According to r²SCAN+rVV10, Mg5O(OH)8 (No. 164) has a B0 of 64 GPa.
According to r²SCAN+U, tephroite (Mn2SiO4) has a B0 of 129 GPa. In the lab, it shows a bulk modulus of 128 GPa (298 K, isothermal).
According to r2SCAN meta-GGA, Y2O2(O2) (No. 12) has a B0 of 149 GPa.
At the r2SCAN meta-GGA level, Pd5Au2Sn (No. 139) shows a B0 of 168 GPa.
At the r2SCAN meta-GGA level, ZnSnF6 (No. 148) shows a B0 of 26 GPa.
According to r2SCAN meta-GGA, Ti4Ta2Ge5 (No. 72) has a B0 of 156 GPa.
At the r2SCAN meta-GGA level, Mg2Si (Fm-3m) shows a B0 of 58 GPa. When it is measured, the bulk modulus is 55 GPa.
At the r2SCAN meta-GGA level, Nb2TeSe2 (No. 11) shows a B0 of 67 GPa.
At the r²SCAN+U level, LuWO4 (No. 2) shows a B0 of 167 GPa.
At the r2SCAN meta-GGA level, SiP (R3m) shows a B0 of 32 GPa.
At the r2SCAN meta-GGA level, K2NaAlO3 (No. 12) shows a B0 of 52 GPa.
At the r2SCAN meta-GGA level, HfBe5 (P6/mmm) shows a B0 of 134 GPa.
According to r²SCAN+rVV10, CuS2 (No. 58) has a B0 of 92 GPa. As measured, CuS2 (Pa-3) has a bulk modulus of 99 GPa (powder, synchrotron X-ray diffraction in a diamond anvil cell to 29.6 GPa).
According to r2SCAN meta-GGA, Fe3Al2Ge (No. 194) has a B0 of 143 GPa.
At the r2SCAN meta-GGA level, Cu2BeSnS4 (I-42m) shows a B0 of 82 GPa.
At the r²SCAN+U level, SrV4O10 (No. 2) shows a B0 of 100 GPa.
At the r²SCAN+rVV10 level, K2HgSiTe4 (I-42m) shows a B0 of 22 GPa.
According to r2SCAN meta-GGA, V3N2 (No. 167) has a B0 of 300 GPa.
At the r2SCAN meta-GGA level, rutile MgF2 (No. 136) shows a B0 of 105 GPa. Experiment gives it a bulk modulus of 99.6 GPa (rutile, isothermal, ultrasonic).
According to r²SCAN+rVV10, AgCdAlTe3 (No. 20) has a B0 of 47 GPa.
According to r²SCAN+rVV10, TaNiTe2 (No. 53) has a B0 of 46 GPa.
According to r²SCAN+rVV10, CaAgBi (No. 186) has a B0 of 53 GPa.
At the r2SCAN meta-GGA level, Ni4Ta2O9 (No. 60) shows a B0 of 186 GPa.
At the r²SCAN+rVV10 level, CuAlTeS (No. 24) shows a B0 of 70 GPa.
According to r2SCAN meta-GGA, CaFe4Al8 (I4/mmm) has a B0 of 102 GPa.
According to r2SCAN meta-GGA, FeCo4Al (C2/m) has a B0 of 180 GPa.
At the r²SCAN+U level, strontium hexaferrite (SrFe12O19) shows a B0 of 183 GPa.
According to DFT (PBEsol), FeCoSi (No. 62) has a B0 of 239 GPa.
At the r2SCAN meta-GGA level, Zr3CuO (No. 63) shows a B0 of 150 GPa.
At the r2SCAN meta-GGA level, Mn2Co3Si (Cmmm) shows a B0 of 210 GPa.
According to r²SCAN+rVV10, InGeTe3 (R-3) has a B0 of 27 GPa.
According to r2SCAN meta-GGA, YMn4P2 (No. 136) has a B0 of 88 GPa.